First-principles data

Compound  Space group  Method  Remark  K_0 [GPa]  experiment
ZrTi3Bi2P2 (zirconium titanium bismuth phosphide)  No. 156  DFT-LDA  -  122  -
intermetallic Ir8Pt  No. 139  r2SCAN meta-GGA  -  364  -
intermetallic NiPt2Cu3  No. 47  SevenNet-l3i5 (machine-learned potential)  -  177  -
Rb3AlF6 (rubidium aluminum fluoride)  No. 87  PET-MAD-S 1.6 (machine-learned potential)  doubtful: the cell is unstable against strain in DFT  42  -
Ti2CrIr2NiIn2  No. 115  PET-OMat-S (machine-learned potential)  -  127  -
zinc-blende CdS  F-43m  PET-OMat-S (machine-learned potential)  -  54  CdS (P63mc): bulk modulus 59 GPa
ScNiC2  P4/nmm  PET-OMat-S (machine-learned potential)  -  181  -
CoPtSi (cobalt platinum silicide)  No. 129  DFT (PBEsol)  -  244  -
TaP (tantalum phosphide)  No. 225  DFT-LDA  -  208  TaP (I41md): bulk modulus 225 GPa (synchrotron XRD in a diamond anvil cell)
intermetallic SrMg2Zn2  No. 139  DFT (PBEsol)  -  40  -
Zn3Sb2  P-3m1  MACE-MPA-0 (machine-learned potential)  -  46  -
Pb3HgSe4  P1  PET-OMAD-S (machine-learned potential)  -  37  -
Ca7Sb3O2  No. 139  MACE-MPA-0 (machine-learned potential)  -  39  -
intermetallic AgAu2InSn2  No. 115  SevenNet-0 (machine-learned potential)  -  58  -
MgZn5S4Te2  No. 146  PET-OMat-S (machine-learned potential)  -  55  -
LiAlC  P63/mmc  DFT (PBEsol)  -  74  -